GGA-PBE predicts that Mn3GaN (space group Pm-3m) (+1% biaxial strain in the (001) plane) has a calculated band gap of 0.00 eV.

DFT-LDA predicts that In$_2$Ga$_3$N$_5$ (space group C2) (uniaxially strained by -3% along [010], zero transverse strain) has a calculated band gap of 0.76 eV. Experiment gives In2Ga3N5 (alloy, P63mc) a band gap of 2.05 eV (film, optical transmission).

GGA-PBE gives gallium(III) nitride (GaN) (space group R$\bar{3}$m) a calculated band gap of 0.86 eV. In experiments on GaN (wurtzite, P63mc), the band gap is 3.39 eV (298 K).

MS2 gives Ba$_2$CuTe$_3$ (space group P$\bar{6}$) a calculated band gap of 0.00 eV.

GGA-PBE predicts that LaAu$_2$ (space group Imma) has a calculated band gap of 0.00 eV.

r²SCAN gives CrVS4 (space group P-6m2) a calculated band gap of 0.00 eV.

GW (G₀W₀@PBE) gives GaAlN$_2$ (space group P3m1) a calculated band gap of 4.07 eV.

HSEsol predicts that ScGaN$_2$ (space group R$\bar{3}$m) (lattice parameters set to ScAlN$_2$ values) has a calculated band gap of 1.86 eV.

HSE predicts that Sc$_4$In$_3$N$_7$ (space group C2/m) (uniaxial strain ε = -2% along [010]) has a calculated band gap of 2.57 eV.

HSEsol gives WMoS$_3$Se (space group P3m1) (+3% isotropic strain within the (0001) plane) a calculated band gap of 0.97 eV.

HSE gives tetragonal BTO a calculated band gap of 3.24 eV. Experimentally, it has a band gap of 3.3 eV (n-type).

r²SCAN predicts that PbVO$_2$S (space group P4/mmm) has a calculated band gap of 0.00 eV.

WC gives CdAl2CGe (space group P3m1) (on the lattice of MgAl2CGe) a calculated band gap of 0.00 eV.

rev-vdW-DF2 predicts that GeSnS$_2$ (space group P4mm) has a calculated band gap of 0.28 eV.

HSE06+D3(BJ)-ATM predicts that In$_3$Ga$_2$AlP$_6$ (space group C222) (lattice parameters set to In$_3$Ga$_2$AlAs$_6$ values) has a calculated band gap of 1.34 eV.

GGA-PBE predicts that InAlS$_3$ (space group P6$_3$/mmc) has a calculated band gap of 1.20 eV.

HSE06@PBE gives In$_2$GeHfO$_7$ (space group Cm) (-3% isotropic strain within the (001) plane) a calculated band gap of 4.25 eV.

LDA+SOC gives cubic SrNbO$_3$ (+0.5% isotropic strain within the (001) plane) a calculated band gap of 0.00 eV.

SCAN predicts that FeCoB$_2$ (space group P2$_1$/m) has a calculated band gap of 0.00 eV.

DFT-LDA gives Ga4AlSb5 (space group I-4m2) a calculated band gap of 0.35 eV. As measured, Al0.2Ga0.8Sb (alloy, F-43m) has a band gap of 0.94 eV (300 K, cast ingot, p-type 8.6e17 to 2.8e18 cm-3, optical).

DFT-LDA gives Li$_2$Bi$_2$Se$_3$S (space group Imm2) a calculated band gap of 0.41 eV.

HSE06@PBE predicts that SnSiO$_4$ (space group Cmmm) has a calculated band gap of 4.03 eV.

r2SCAN+D3(BJ) gives zinc thiogallate (ZnGa$_2$S$_4$) (space group P$\bar{4}$2m) a calculated band gap of 2.60 eV.

GGA-PBE gives TiTaNbMo3 (space group Cmm2) a calculated band gap of 0.00 eV.

HSE06@PBE gives La3LuO4Cl4 (space group I4mm) a calculated band gap of 6.56 eV.

r²SCAN gives Zn$_3$InScO$_6$ (space group R3m) (uniaxially strained by +3% along [11$\bar{2}$0], zero transverse strain) a calculated band gap of 1.44 eV.

PW91 predicts that Mn2STe (space group P3m1) (remark: not the ground state) has a calculated band gap of 0.00 eV.

WC gives TiVGe$_2$ (space group Pmm2) a calculated band gap of 0.00 eV.

GGA-PBE predicts that CsAgF$_2$ (space group P4/mmm) has a calculated band gap of 1.57 eV.

HSE predicts that wurtzite cuprous chloride (space group P6$_3$mc) (uniaxial strain ε = +2% along [1$\bar{1}$00]) has a calculated band gap of 2.37 eV. As measured, unstrained CuCl (F-43m) has a band gap of 3.35 eV.

HSE06@PBE gives Cs$_2$Ba$_2$Cl$_5$Br (space group Cmmm) (lattice parameters set to Cs$_2$Pb$_2$Cl$_5$Br values) a calculated band gap of 5.79 eV.

PBE0 predicts that MgZnSc4Se8 (space group F-43m) (-3% biaxial strain in the (001) plane) has a calculated band gap of 2.05 eV.